Simulation summary

Ti₄Pt₄GeSi₃ in I4̄2m, #121 was studied in r2SCAN50, where its computed band gap equals 3.59 eV.
Within r2SCAN+D3(BJ)-ATM, Y₄N₂BrCl₅ in Cm, #8 is found to have a computed band gap of 2.38 eV.
Within evGW0@r2SCAN, Cu2CdSiSTe2Se in Cm (+1.2% shear strain between [100] and [010]) is found to have a computed band gap of 0.99 eV.
Within SCAN, PdCu₄Bi in F4̄3m, #216 (fixed PdCu₄Sb cell) is found to have a computed band gap of 0.00 eV.
Rb₂Na₂Mg₃ZnAs₄ in Fmm2, #42 was studied in DFT-PBEsol, where its computed band gap equals 0.60 eV.
Within DD-r2SCANH, CrSbF₆ in R3̄, #148 (+1.5% [11̄00]/[0001] shear strain) (remark: doubtful: the k-points may have missed a band edge, or a crossing of bands) is found to have a computed band gap of 5.92 eV.
hafnium(IV) nitride in C2/m, #12 was studied in LDA (VWN), where its computed band gap equals 0.91 eV. In experiments on Hf3N4 (I-43d), the band gap is 2.05 eV (soft X-ray absorption and emission spectroscopy).
half-Heusler HfPtGe in F-43m was studied in DFT-HSE06, where its computed band gap equals 1.54 eV.
Nb₃TiC₂Ge₂ in P3m1, #156 was studied in DFT-HSE06, where its computed band gap equals 0.00 eV.
Within DFT-HSE06, Ag₂PbTiS₂Se₂ in C2, #5 (fixed Ag₂PbSnS₂Se₂ cell) is found to have a computed band gap of 1.63 eV.
Within DFT-HSE06, RbClF in I4/mmm, #139 is found to have a computed band gap of 4.51 eV.
NbO2 in Cm was studied in DFT (LDA), where its computed band gap equals 0.00 eV. In the lab, NbO2 (I41/a) shows a band gap of 0.88 eV.
K2NiF4-type Ca2SiO4 in I4/mmm was studied in RS-DDH, where its computed band gap equals 6.98 eV.
Within DD-RSH-CAM+SOC, Ga₂Al₅P₇ in R3m, #160 is found to have a computed band gap of 2.22 eV.
TiNb₆Ga in Amm2, #38 was studied in optB88-vdW, where its computed band gap equals 0.00 eV.
Within DFT-PBEsol, TaMo₄VC₃ in P3m1, #156 is found to have a computed band gap of 0.00 eV.